First-principles data

Formula; Symmetry; System; expt.; Functional; Remark; Result
Sn2MoSiO6; R3; -; -; vdW-DF-cx; -; "density of states within about 0.2 eV of the Fermi level 0.460 states/eV per atom; spin polarisation near the Fermi level 100 %; largest spin moment on one atom 1.499 μB"
TiTaSi; P4/nmm; -; -; PBEsol; doubtful: the cell is unstable against strain in DFT; "elastic constant C11 182.2 GPa; elastic constant C12 222.1 GPa; elastic constant C13 82.72 GPa; elastic constant C33 362.1 GPa; elastic constant C44 68.75 GPa"
Cd2HgSe4Zn; Cm; -; -; M11; -; calculated smallest direct gap 5.461 eV
AgIr2Y2; Immm; -; -; HSE06; -; volume 20.7 Å³/atom
Ag2CuLu3O6; C2/m; -; -; r2SCAN; -; "highest zone-centre vibration of the computed cell 641.7 cm⁻¹; energy of mixing from LuCuO2 and LuAgO2 in the R-3m structure 14.99 meV/atom"
K2TeBr4; I4/mmm; -; -; LDA; -; static permittivity 7.5
Se3Sn3Te5Zr; P1; -; -; OFR2; -; density of states within about 0.4 eV of the Fermi level 0.501 states/eV per atom
CsMgN3O6; R3; -; -; PBEsol; doubtful; mean electron mass 3.57 m_e
LuCoIrGe2; I-4m2; -; -; HSE06; -; energy of formation -0.64 eV/atom
AlCLu3; Pm-3m; with the lattice vectors of Y3AlC; -; r2SCAN; -; density of states within about 0.2 eV of the Fermi level 0.123 states/eV per atom
Au2La2OS5; P1; -; -; SevenNet-l3i5+D3(BJ) (machine-learned potential); -; energy of formation -1.27 eV/atom
VFeSb; P63/mmc; +1.5% uniaxial strain along [1-100]; -; HSE06; doubtful; net moment 1.20 μB/atom
B2Ir3Sr; P6/mmm; with the lattice vectors of BaIr3B2; -; PBEsol+SOC; -; density of states within about 0.2 eV of the Fermi level 0.183 states/eV per atom
As2CaCu2La; P-3m1; -; -; SevenNet-0 (machine-learned potential); without LO-TO splitting; top optical phonon 169 cm-1
Ca4ClF7; Pm; -; -; LDA; doubtful: it includes the strain energy of another functional's geometry; energy of formation -3.90 eV/atom
AgO4PZn; I-4; +1.6% biaxial strain parallel to (001), zero out-of-plane strain; -; r2SCAN+D3(BJ); -; calculated band gap 2.40 eV
V2W; I4/mmm; -; -; PBEsol; -; volume 13.8 Å³/atom
HgMg6O7; Immm; -; -; PBEsol; without LO-TO splitting; top optical phonon 634 cm-1
β-C2CuRb; -; -; volume 24.47 Å³/atom (diffraction); LDA+SOC; -; volume 22.9 Å³/atom
AgO2Rb; Pmmm; -; -; HSE06; -; volume 17.7 Å³/atom
AlGaInP2Sb; Cm; -; -; LDA; doubtful: it includes the strain energy of another functional's geometry; energy of mixing from InGa2P2Sb and InAl2P2Sb in the Cm structure 12.52 meV/atom
Pb6S3SeTe2; C2/m; -; -; PET-OMat-S (machine-learned potential); -; "shear modulus (Hill average) 21.80 GPa; Young's modulus (Hill average) 56.51 GPa; Poisson's ratio (Hill average) 0.296; longitudinal speed of sound in a polycrystal 3.133 km/s; transverse speed of sound in a polycrystal 1.685 km/s; elastic Debye temperature 179.9 K"
In4P2BiSb; P-4m2; -; -; HISS; doubtful: the gap is so narrow that the bands may be inverted; hole mass (harmonic mean over directions) 0.054 m_e
BIn2NSb2; Cm; -; -; PET-OMat-S (machine-learned potential); -; bulk modulus 58 GPa
Mo4TaW; Cmmm; -3% biaxial strain parallel to (010), zero out-of-plane strain; -; EAM (force field); -; "energy relative to the unstrained cell 58.29 meV/atom; mean in-plane stress, positive in tension -20.31 GPa"
Au2SiSb; R-3m; -; -; PBEsol; -; bulk modulus 114 GPa
ScSnTe; P4/nmm; (001)-plane biaxial strain: +1%; -; TM; -; volume 24.7 Å³/atom
Ag3P11; Cm; -; -; PBEsol; doubtful; static permittivity 13.3
BGa3P3Sb; Amm2; -; -; r2SCAN; -; "density 4.522 g/cm³; mean distance to the nearest neighbour 2.274 Å; lattice constant a 3.827 Å; lattice constant b 7.651 Å; lattice constant c 10.90 Å; mean distance from the B site to its 4 nearest neighbours 2.194 Å"
RbNaZnS2; C2/c; -; -; BLYP+D3(BJ); -; energy of formation -1.44 eV/atom
SiTiV; P4/nmm; uniaxial strain ∥ [100]: +1%; -; PBEsol; -; volume 14.1 Å³/atom
Al5Nb3; Cmmm; -; -; r2SCAN; without LO-TO splitting; top optical phonon 355 cm-1